Crystal  Space group  Case  Functional  Remark  Result  experiment
orthorhombic tridymite (SiO2)  C2221  -1% uniaxial strain along [010]  non-SCC DFTB (tight binding)  -  cell volume per atom 14 Å^3/atom  unstrained SiO2 (C2221): volume 15.08 Å³/atom (diffraction)
ordered InP0.8Sb0.2  I-4, No. 82  -  PBE  doubtful: it includes the strain energy of another functional's geometry  formation energy per atom -0.2 eV/atom  -
ordered SnS0.6Se1.4  Cm, No. 8  +2.4% isotropic strain within the (010) plane  LDA  doubtful  harmonic mean of the directional hole effective masses 0.359 m_0  -
ordered GaSb0.75As0.25  P-43m, No. 215  -2% [001] uniaxial strain  PBEsol  -  calculated band gap 0.0 eV  unstrained GaSb0.75As0.25 (alloy, F-43m): band gap 0.68 eV (polycrystal, 300 K, optical)
Mn2Ge2O7  C2/m, No. 12  -  PBE+U  -  lattice parameter along the a axis 6.987 Å; b-axis lattice constant 8.368 Å; c-axis lattice parameter 5.073 Å; conventional unit-cell parameter β 110.3 deg  -
RuCo  Pm-3m, No. 221  -  SCAN  -  DOS within ~0.2 eV of EF 1.164 states/eV per atom; Fermi-surface average of vF 4.225 10⁵ m/s; spin polarization ratio near the Fermi energy 32.43 %; largest local spin magnetic moment μ_spin 1.945 μB  -
strontium gallium sulfide  Cccm, No. 66  -  PBEsol  -  cell volume per atom 23 Å^3/atom  -
ordered GaP0.5As0.5  P-4m2, No. 115  under +0.75% shear between [110] and [001]  PBE  doubtful  static k value 15  -
Mo3VTe8  P-6m2, No. 187  +3% isotropic strain within the (0001) plane  rev-vdW-DF2  -  largest local spin magnetic moment μ_spin 0.872 μB; elastic strain energy 18.32 meV per atom; average in-plane normal stress (+ tensile, − compressive) 3.810 GPa  -
LaAlSi  I4_1md, No. 109  -1% isotropic strain within the (001) plane  PBE  -  ε⊥ (normal to the (001) plane) 0.642 %  -
ordered GaP0.5Sb0.5  P-4m2, No. 115  -  LDA  without LO-TO splitting  highest Γ-point phonon frequency 333 cm^-1  -
ferroelectric lithium metaniobate  R3c, No. 161  +1% [1-100] uniaxial strain  PBE  doubtful  effective mass of electrons 1.43 m_0  -
SnSi5Ge6  P-4m2, No. 115  -  GFN1-xTB (tight binding)  -  cell volume per atom 24 Å^3/atom  -
Zr2NTe  Pmm2, No. 25  -  PBE  -  cell volume per atom 18 Å^3/atom  -
La2PtTiS6  Fm-3m, No. 225  -  HSEsol  -  calculated band gap 0.0 eV  -
ordered In0.5Ga0.5Se  -  nanosheet, uniaxial strain of +3.2% parallel to the shortest primitive vector  PBE  doubtful  IP 5.8 eV  -
Mg4Bi2Se  P4/mmm, No. 123  -  LDA  -  cell volume per atom 27 Å^3/atom  -
rock salt titanium(III) nitride  Fm-3m, No. 225  +1% [111] uniaxial strain  GFN1-xTB (tight binding)  -  elastic strain energy 0.952 meV per atom; σ (uniaxial, tension positive) 2.629 GPa  -
RhIrO4  Cmmm  -1% biaxial strain in the (100) plane  PET-MAD-S 1.6 (machine-learned potential)  -  cell volume per atom 10 Å^3/atom  -
Si3CGe2  I-4m2, No. 119  -  r2SCAN+rVV10  -  formation energy per atom 0.3 eV/atom  -
2H-barium manganese trioxide  P6_3/mmc, No. 194  at p = 1.5 GPa  PET-OMat-S+D3(BJ) (machine-learned potential)  not the ground state  cell volume per atom 14 Å^3/atom  BaMnO3 (P63/mmc) at ambient pressure: volume 13.54 Å³/atom (diffraction)
omega-Zr  P6/mmm  -  PBE  -  calculated band gap 0.0 eV  band gap 0 eV (ω, a metal, no gap)
ordered Si0.25Ge0.75  P3m1, No. 156  -  HSE06  -  calculated band gap 0.5 eV  -
CuVSeTe  Pmm2  -  PBE  -  DOS within ~0.4 eV of EF 0.942 states/eV per atom; largest local spin magnetic moment μ_spin 0.793 μB  -